In the lab, Bi2Se2Te (alloy, R-3m) shows a band gap of 0.25 eV (ARPES at 10-80 K). rVV10 predicts that Bi₂Se₂Te (space group Pm) has a calculated smallest direct gap of 0.197 eV.
EAM (force field) predicts that ZrAu₅Ag₂ (space group I4/mmm) (remark: without LO-TO splitting) has a highest-frequency Γ mode without LO–TO splitting of 166 cm⁻¹.
vdW-DF-C09 predicts that AuAlO₂ (space group Pna2₁) (lattice fixed to that of AgAlO₂) has a hole effective mass (harmonic mean over directions) of 2.662 m_0.
PET-OMat-S (machine-learned potential) gives Ag₃Cu₃Sn₂ (space group R3m) (4.5 GPa) an average volume per atom of 16.3 A^3/atom.